Al2PtNb (space group I-4m2) by r2SCAN => energy of formation -0.58 eV per atom
ScPb2NbO6 (space group Pmm2) by r2SCAN => energy of formation -2.55 eV per atom
Zn6Se5Te (space group P3m1) by PBE => energy of formation -0.65 eV per atom
Zr2SSe3 (space group P3m1) by PBE+D3(BJ) => energy of formation -1.42 eV per atom
silver indium ditelluride (space group P-4m2) by AM05 (remark: doubtful: it includes the strain energy of another functional's geometry) => energy of formation -0.23 eV per atom [measured: AgInTe2 (I-42d): formation enthalpy = -115.1 kJ/mol (powder, 298 K, solid-state EMF at 420-489 K)]
w-aluminium nitride by PBE+D3(BJ) (remark: doubtful: it includes the strain energy of another functional's geometry) => energy of formation -1.50 eV per atom [measured: formation enthalpy = -302 kJ/mol, or -1.565 eV/atom]
Co3PdSi4 (space group R3) by PBEsol (remark: doubtful: it includes the strain energy of another functional's geometry) => energy of formation -0.58 eV per atom
PtCs2Cl3F3 (space group Fmm2) by PET-MAD-S 1.6 (machine-learned potential) => energy of formation -1.95 eV per atom
Sn4S3Se5 (space group Cm) by SevenNet-l3i5+D3(BJ) (machine-learned potential) => energy of formation -0.43 eV per atom
Sn4TaS9Se (space group P3m1) by LDA => energy of formation -0.60 eV per atom
NiHI (space group P6_3/mmc) by LDA => energy of formation -0.15 eV per atom
VTa2Ti2N5 (space group I4mm) by PBEsol => energy of formation -1.47 eV per atom
ScGaN2 (space group P-3m1) by optB86b-vdW (remark: doubtful: it includes the strain energy of another functional's geometry) => energy of formation -1.15 eV per atom
Co2LaKO6 (space group P4/mmm) by vdW-DF (remark: doubtful: it includes the strain energy of another functional's geometry) => energy of formation -1.80 eV per atom
cubic lead titanium oxide by MACE-MPA-0 (machine-learned potential) => energy of formation -2.43 eV per atom [measured: PbTiO3 (macedonite, P4mm): formation enthalpy = -1198.7 kJ/mol, or -2.4847 eV/atom (298.15 K)]
Sc2CuAgS4 (space group I-4) by PBEsol => energy of formation -1.15 eV per atom
Ni2CoFeB4 (space group Cm) by PBE => energy of formation -0.32 eV per atom
BiSb3SeTe5 (space group R3m) by PET-MAD-S 1.6+D3(BJ) (machine-learned potential) => energy of formation -0.20 eV per atom
B3PSb2 (space group P3m1) by PET-OMat-S (machine-learned potential) => energy of formation 0.25 eV per atom
La3Cs3Si2Cl4 (space group Cc) by PET-OMat-S+D3(BJ) (machine-learned potential) => energy of formation -1.35 eV per atom
SnZrPb2O6 (space group P4/mmm) by LDA => energy of formation -2.26 eV per atom
HgSn4S5 (space group I4/mmm) by PBEsol => energy of formation -0.38 eV per atom
InScN2 (space group P4/mmm) by SevenNet-l3i5 (machine-learned potential) => energy of formation -0.79 eV per atom
Zn2Sn2C3 (space group R3m) by PBE => energy of formation 0.98 eV per atom
BiCuCl4 (space group C2/m) by PET-MAD-S 1.6+D3(BJ) (machine-learned potential) => energy of formation -0.92 eV per atom
WSO6 (space group P4mm) by PBEsol => energy of formation -1.39 eV per atom
MnMgO3 (space group I4/mcm) by RPBE (remark: doubtful: it includes the strain energy of another functional's geometry) => energy of formation -1.86 eV per atom
zirconium(IV) silicate (space group P-42_1m) by PBE (remark: doubtful: it includes the strain energy of another functional's geometry) => energy of formation -2.79 eV per atom [measured: ZrSiO4 (zircon, I41/amd): formation enthalpy = -2033.4 kJ/mol]
TaNbP2 (space group Fmm2) by PBEsol => energy of formation -1.06 eV per atom
VMnSr2O6 (space group P4/mmm) by PBE (remark: doubtful: it includes the strain energy of another functional's geometry) => energy of formation -2.66 eV per atom
NiCdS2 (space group R3m) by PBE => energy of formation -0.31 eV per atom
MoSnSe4 (space group P3m1) by LDA => energy of formation -0.29 eV per atom